{"formula": "trigonal Ga3InP2As2", "sg": "P3m1, no. 156", "xc": "DFT-HSE06", "lattice constant a [Å]": 4.006, "c [Å]": 13.22, "D_calc [g cm⁻³]": 4.843, "mean nearest-neighbour distance [Å]": 2.422, "minimum first-shell coordination distance d_min of In [Å]": 2.500, "distance from indium to the furthest atom in its first coordination sphere [Å]": 2.637}
{"formula": "Ga2AlNP2", "sg": "Imm2", "case": "-2% biaxial strain in the (001) plane", "xc": "DFT-r2SCAN", "lattice constant a [Å]": 3.541, "unit-cell parameter b [Å]": 3.598, "c [Å]": 15.40, "D_calc [g cm⁻³]": 4.104, "mean nearest-neighbour distance [Å]": 2.148, "minimum first-shell coordination distance d_min of N [Å]": 1.979}
{"formula": "orthorhombic AuPtRhSc", "sg": "Pmmm, no. 47", "xc": "DFT-r2SCAN", "lattice constant a [Å]": 3.894, "unit-cell parameter b [Å]": 4.032, "c [Å]": 4.068, "D_calc [g cm⁻³]": 14.04, "mean nearest-neighbour distance [Å]": 2.803}
{"formula": "trigonal ZnCdMgO3", "sg": "P3m1, no. 156", "case": "(0001) in-plane biaxial strain of -0.5%", "xc": "DFT-r2SCAN", "lattice constant a [Å]": 3.301, "c [Å]": 8.381, "D_calc [g cm⁻³]": 5.252, "mean nearest-neighbour distance [Å]": 1.995, "minimum first-shell coordination distance d_min of Cd [Å]": 2.164, "distance from cadmium to the furthest atom in its first coordination sphere [Å]": 2.200}
{"formula": "monoclinic ordered Hg0.25Zn0.75S", "sg": "Cm, no. 8", "case": "under 0.5 GPa", "xc": "DFT-HSE06", "lattice constant a [Å]": 14.50, "unit-cell parameter b [Å]": 3.898, "c [Å]": 6.780, "D_calc [g cm⁻³]": 5.135, "mean nearest-neighbour distance [Å]": 2.369, "minimum first-shell coordination distance d_min of Hg [Å]": 2.505}
{"formula": "rhombohedral Zn4Cd3Se7", "sg": "R3m, no. 160", "case": "(0001) in-plane biaxial strain of +1%", "xc": "DFT-HSE06", "lattice constant a [Å]": 4.197, "c [Å]": 71.36, "D_calc [g cm⁻³]": 5.269, "mean nearest-neighbour distance [Å]": 2.521, "minimum first-shell coordination distance d_min of Cd [Å]": 2.620, "distance from cadmium to the furthest atom in its first coordination sphere [Å]": 2.652}
{"formula": "monoclinic PtBa4P", "sg": "P2/m, no. 10", "case": "(010) in-plane biaxial strain of +1%", "xc": "DFT-r2SCAN", "lattice constant a [Å]": 7.963, "unit-cell parameter b [Å]": 4.603, "c [Å]": 8.110, "D_calc [g cm⁻³]": 4.331, "mean nearest-neighbour distance [Å]": 3.147, "minimum first-shell coordination distance d_min of P [Å]": 3.162}
{"formula": "monoclinic SnLi2Na2O4", "sg": "C2/m, no. 12", "xc": "DFT-r2SCAN", "lattice constant a [Å]": 10.94, "unit-cell parameter b [Å]": 3.186, "c [Å]": 7.719, "D_calc [g cm⁻³]": 3.801, "mean nearest-neighbour distance [Å]": 2.037, "β (conventional cell) [deg]": 128.0}
{"formula": "trigonal WZrSe3Te", "sg": "P3m1, no. 156", "case": "under 4 GPa", "xc": "r2SCAN+rVV10", "lattice constant a [Å]": 3.427, "c [Å]": 12.99, "D_calc [g cm⁻³]": 8.037, "mean nearest-neighbour distance [Å]": 2.628, "⟨dNN⟩ (W site, 6-fold coordination) [Å]": 2.552}
{"formula": "rhombohedral AlIn3ScN5", "sg": "R3m, no. 160", "case": "+1% [1-100] uniaxial strain", "xc": "DFT-HSE06", "lattice constant a [Å]": 3.444, "c [Å]": 42.03, "D_calc [g cm⁻³]": 5.654, "mean nearest-neighbour distance [Å]": 2.061, "minimum first-shell coordination distance d_min of Al [Å]": 1.875, "distance from aluminum to the furthest atom in its first coordination sphere [Å]": 2.068}
{"formula": "Al2CO", "sg": "I-42d", "xc": "DFT-r2SCAN", "lattice constant a [Å]": 4.409, "c [Å]": 9.173, "D_calc [g cm⁻³]": 3.054, "mean nearest-neighbour distance [Å]": 1.922, "experiment": "Al2CO (wurtzite, P63mc): density 3.09 g/cm³ (X-ray density)"}
{"formula": "monoclinic LiO8", "sg": "Cm, no. 8", "xc": "DFT-r2SCAN", "lattice constant a [Å]": 7.933, "unit-cell parameter b [Å]": 5.932, "c [Å]": 4.941, "D_calc [g cm⁻³]": 2.414, "mean nearest-neighbour distance [Å]": 1.315, "β (conventional cell) [deg]": 127.0}
{"formula": "MoPt4", "sg": "I4/m", "xc": "DFT-r2SCAN", "lattice constant a [Å]": 6.236, "c [Å]": 3.906, "D_calc [g cm⁻³]": 19.16, "mean nearest-neighbour distance [Å]": 2.744, "mean Mo–neighbor distance (12 nearest neighbors) [Å]": 2.768}
{"formula": "rhombohedral Bi2O3", "sg": "R-3c, no. 167", "xc": "DFT-HSE06", "lattice constant a [Å]": 6.368, "c [Å]": 13.90, "D_calc [g cm⁻³]": 9.508, "mean nearest-neighbour distance [Å]": 2.228, "experiment": "Bi2O3 (α, P21/c): density 9.39 g/cm³"}
{"formula": "trigonal Al2GaIn3As6", "sg": "P3m1, no. 156", "xc": "DFT-r2SCAN", "lattice constant a [Å]": 4.164, "c [Å]": 20.47, "D_calc [g cm⁻³]": 4.959, "mean nearest-neighbour distance [Å]": 2.519}
{"formula": "rhombohedral Bi", "sg": "R-3m, no. 166", "case": "-1.5% [1-100] uniaxial strain", "xc": "DFT-r2SCAN", "lattice constant a [Å]": 4.490, "c [Å]": 12.46, "D_calc [g cm⁻³]": 9.480, "mean nearest-neighbour distance [Å]": 3.057, "minimum first-shell coordination distance d_min of Bi [Å]": 3.057, "distance from bismuth to the furthest atom in its first coordination sphere [Å]": 3.638, "experiment": "unstrained Bi (R-3m): a = 4.533, c = 11.796 Å (4.2 K, X-ray diffraction); unstrained Bi (trigonal, R-3m): density 9.75 g/cm³ (298 K)"}
{"formula": "RuPt3", "sg": "Pm-3m", "xc": "DFT-r2SCAN", "lattice constant a [Å]": 3.900, "D_calc [g cm⁻³]": 19.21, "mean nearest-neighbour distance [Å]": 2.758}
{"formula": "orthorhombic Ni4PtMn", "sg": "Cmmm, no. 65", "xc": "DFT-r2SCAN", "lattice constant a [Å]": 3.639, "unit-cell parameter b [Å]": 10.74, "c [Å]": 3.656, "D_calc [g cm⁻³]": 11.27, "mean nearest-neighbour distance [Å]": 2.491, "minimum first-shell coordination distance d_min of Pt [Å]": 2.579}
{"formula": "rhombohedral CrCuSe2", "sg": "R3m, no. 160", "case": "under 10 GPa", "xc": "DFT-r2SCAN", "lattice constant a [Å]": 3.580, "c [Å]": 18.73, "D_calc [g cm⁻³]": 6.555, "mean nearest-neighbour distance [Å]": 2.332, "minimum first-shell coordination distance d_min of Cr [Å]": 2.444, "distance from chromium to the furthest atom in its first coordination sphere [Å]": 2.692, "experiment": "CrCuSe2 (R3m) at ambient pressure: a = 3.669, c = 19.4 Å"}
{"formula": "La2AsSe", "sg": "R-3m", "xc": "DFT-r2SCAN", "lattice constant a [Å]": 4.350, "c [Å]": 21.35, "D_calc [g cm⁻³]": 6.147, "mean nearest-neighbour distance [Å]": 3.059}
{"formula": "orthorhombic PtLaSi3", "sg": "Fmm2, no. 42", "xc": "DFT-PBEsol", "lattice constant a [Å]": 6.111, "unit-cell parameter b [Å]": 6.125, "c [Å]": 9.604, "D_calc [g cm⁻³]": 7.728, "mean nearest-neighbour distance [Å]": 2.560, "mean Pt–neighbor distance (5 nearest neighbors) [Å]": 2.416}
{"formula": "rhombohedral SnScSbTe4", "sg": "R3m, no. 160", "xc": "r2SCAN+rVV10", "lattice constant a [Å]": 4.271, "c [Å]": 41.73, "D_calc [g cm⁻³]": 6.014, "mean nearest-neighbour distance [Å]": 2.978, "minimum first-shell coordination distance d_min of Sc [Å]": 2.883, "distance from scandium to the furthest atom in its first coordination sphere [Å]": 3.038}
{"formula": "HfCu", "sg": "Cmme", "xc": "DFT-r2SCAN", "lattice constant a [Å]": 4.601, "unit-cell parameter b [Å]": 4.609, "c [Å]": 6.293, "D_calc [g cm⁻³]": 12.05, "mean nearest-neighbour distance [Å]": 2.685, "mean Cu–neighbor distance (9 nearest neighbors) [Å]": 2.697}
{"formula": "rutile MgF2", "sg": "P42/mnm, no. 136", "case": "starting from the rutile prototype", "xc": "DFT-r2SCAN", "lattice constant a [Å]": 4.605, "c [Å]": 3.035, "D_calc [g cm⁻³]": 3.215, "mean nearest-neighbour distance [Å]": 1.972, "d_min(Mg–any atom) [Å]": 1.972, "experiment": "a = 4.621, c = 3.053 Å, density 3.13 g/cm³ (given as specific gravity)"}